Calculated properties

With DFT-r2SCAN, we obtain for ScNbO$_4$ (scandium niobate) (space group Cmc2$_1$) a calculated electronic band gap of 3.54 eV. In the lab, ScNbO4 (monoclinic wolframite-type, P2/c) shows a band gap of 4.8 eV (powder, UV-vis diffuse reflectance). Calculations on ordered Sc$_3$Si$_{0.5}$Ge$_{0.5}$C (space group Fm$\bar{3}$m) (-0.8% biaxial strain in the (001) plane) with v2-sregTM yield a calculated electronic band gap of 0.00 eV. Calculations on AgLi$_2$LaP$_2$ (space group P$\bar{3}$m1) (-1.5% uniaxial strain along [0001]) with GW (G0W0 from r2SCAN) yield a calculated electronic band gap of 0.70 eV. With PBE0-1/3, we obtain for ordered Cs$_{0.5}$Rb$_{0.5}$NaTiO$_3$ (space group Amm2) a calculated electronic band gap of 6.82 eV. Calculations on NaCaP (space group F-43m) with DFT-HSE06 yield a calculated electronic band gap of 2.60 eV. With DFT-r2SCAN, we obtain for PtAg$_5$ (space group P$\bar{6}$m2) a calculated electronic band gap of 0.00 eV. Calculations on Mg$_3$NiO$_4$ (space group Pm$\bar{3}$m) (-1.5% uniaxial strain along [110]) with DFT-PBEsol yield a calculated electronic band gap of 1.06 eV. Calculations on Ag2Sc2S3Se (space group C2) with r2SCAN+D3(BJ)-ATM+SOC yield a calculated electronic band gap of 1.95 eV. With HISS, we obtain for Zn$_2$SiO$_4$ (zinc silicate) (space group Imma) a calculated electronic band gap of 5.16 eV. Measurements on Zn2SiO4 (willemite, R-3) find a band gap of 5.4 eV. Calculations on ThOsH6 (space group R-3m) with SCAN+rVV10 yield a calculated electronic band gap of 2.50 eV. With DFT-r2SCAN, we obtain for ordered InGa$_{0.5}$Al$_{0.5}$O$_3$ (space group P$\bar{6}$m2) (+1.6% biaxial strain in the (0001) plane) a calculated electronic band gap of 2.33 eV. Calculations on PtAg$_3$ (space group Pm$\bar{3}$m) (-1% biaxial strain in the (111) plane) with DFT-PBEsol yield a calculated electronic band gap of 0.00 eV. Calculations on ideal β-cristobalite GeO2 (space group Fd-3m) with DFT-HSE06 yield a calculated electronic band gap of 5.00 eV. In experiments on GeO2 (rutile, P42/mnm), the band gap is 4.68 eV (10 K, optical absorption). With revTPSS, we obtain for Ti$_2$ZrC (space group C2/m) a calculated electronic band gap of 0.00 eV. With TM, we obtain for Cs$_2$TaOBr$_5$ (space group I4mm) a calculated electronic band gap of 1.92 eV. With DFT-HSE06, we obtain for NbZr2C (space group Cmcm) (+3% biaxial strain in the (010) plane) a calculated electronic band gap of 0.00 eV.